Formula	Symmetry	System	experiment	Theory	Remark	Calculated E_gap [eV]
ZrS3	No. 11	-	optical gap = 2.2 eV (ZrSe3 type, optical absorption)	HSE06+D3(BJ)	-	1.90
Y2ScGe2	No. 127	(100) face, t_film = 10.9 Å	-	vdW-DF3-opt1	-	0.00
GeSi4	I41/amd	-	Si0.8Ge0.2 (alloy, amorphous): optical gap = 1.62 eV (film, hydrogenated (a-Si1-xGex:H), glow discharge)	DFT-HSE06	-	1.07
TiW2	I4/mmm	(110) surface, 11.1 Å film	-	TASK	-	0.00
BaSrAl2	Cmcm	(110) surface, 13.1 Å film	-	WC	-	0.00
KAsF6	No. 12	(010) face, t_film = 11.5 Å	-	DFT-PBEsol	-	5.54
Nb4Pd7Pt5	No. 8	-	-	BEEF-vdW	-	0.00
CoAlF6	No. 148	-	-	r2SCAN+rVV10	-	0.00
Al8Si	I4/mmm	(101) surface, 10.8 Å film	-	HSE12	-	0.00
GeP	No. 166	2D sheet, number of layers: 4	bulk GeP (C2/m): band gap = 0.9 eV	HISS	-	0.85
Hg4SeSTe2	No. 5	-	-	DFT-HSE06	-	0.00
WTa2Ru5	No. 42	-	-	HISS	-	0.00
MnPt6Zn5	No. 65	(010) face, t_film = 6.0 Å	-	PBEsol+DMFT	not the ground state	0.00
orthorhombic YFeO3	Pnma	-	band gap = 2.6 eV (n-type electrode)	DFT-r2SCAN	-	0.00
HfPt6Al	P4/mmm	-	-	r2SCAN+SOC	-	0.00
Pt3Ag2	No. 166	(10-11) face, t_film = 4.8 Å	-	DFT-PBEsol	-	0.00
NaBTiO4	No. 82	(100) face, t_film = 4.9 Å	-	HISS	-	6.52
V	-	(111)-cut slab, thickness of about 8 Å, with substitution of the outermost V by W	-	HISS	-	0.00
Ti6GeSi2	No. 189	-	-	DFT-PBEsol	-	0.00
In5GaAl2N2P6	No. 8	-	-	DFT-r2SCAN	-	0.00
Ca2SF2	-	(11-20)-cut slab, slab thickness of about 10 Å, indexed in the ordered cell, Ca atoms nearest the surface replaced with Zn	-	DFT-HSE06	-	3.82
Ta3In2Se6	R32	-	-	DFT-HSE06	-	0.00
ScInS2	No. 166	-	-	DFT-HSE06	-	0.83
ordered Ba0.8Sr0.2Zn	No. 123	-	-	DFT-r2SCAN	-	0.00